Simulation summary

In4Ga2SeS5, two-dimensional (2D) nanosheet
functional: GGA-PBE
ΔE_mix vs. isostructural 2D In2GaSe3 and 2D In2GaS3: -0.520 meV/atom

rutile (TiO2), (110) facet, 9.7 Å thick film
functional: LDA
remark: doubtful: it includes the strain energy of another functional's geometry
specific surface energy: 1.1 J m⁻²
experimental value: TiO2 (rutile, P42/mnm): mean surface energy = 2.2 J/m² (surface enthalpy)

SiO2 [I-4m2]
functional: GGA-PBEsol
lattice parameter a: 7.247 Å
length of lattice vector c: 12.22 Å

Ni5AgIn6 [Pmmm], Cd at the In position (next to 2 Ag and 4 Ni), doped with 16.7% cadmium
functional: GGA-PBE
lattice parameter a: 4.421 Å
lattice constant b: 5.481 Å
length of lattice vector c: 9.187 Å
average distance from the dopant site to its 6 nearest neighbors: 2.734 Å
change in average atomic volume: 0.028 %

In(10-11) surface [R-3m], 11.5 Å thick film
functional: r2SCAN+D3(BJ)
work function φ: 3.8 eV
experimental value: In (I4/mmm): work function = 4.12 eV

CuO [P42/mmc]
functional: r2SCAN+D3(BJ)
average DOS within approximately ±0.4 eV of the Fermi level: 0.573 states/eV per atom

NaYbS2(11-20) surface [R-3m], 5.9 Å thick film
functional: HSEsol
remark: 4f levels left out
calculated minimum direct energy gap: 2.741 eV

Cs2AgYBr6 [Fm-3m], neutral interstitial Cs, 30-atom host supercell, chemical potentials taken from the elemental phases
functional: GGA-PBEsol
energy of formation: 1.6 eV